First-principles data

coesite (SiO2), (010) in-plane biaxial strain of +0.5% by r²SCAN (remark: without LO-TO splitting) -> highest-frequency Γ mode without LO–TO splitting 1222 cm^-1; vs measured: unstrained SiO2 (rutile (stishovite), P42/mnm): highest zone-centre phonon 967 cm⁻¹ (Raman scattering)
Ni3Sn (P63/mmc), -0.8% biaxial strain in the (0001) plane by optB88-vdW -> volume per atom 12.8 Å^3/atom; vs measured: unstrained Ni3Sn (P63/mmc): volume 12.89 Å³/atom (diffraction)
BaBe2Sb2 (I4/mmm) by PBEsol -> lowest zone-centre optic mode frequency (negative when imaginary) 31.79 cm^-1
VInPF6 (P3) by PBEsol -> C44 0.45 GPa, maximum atom-resolved spin moment 2.213 μ_B, VRH Poisson's ratio 0.253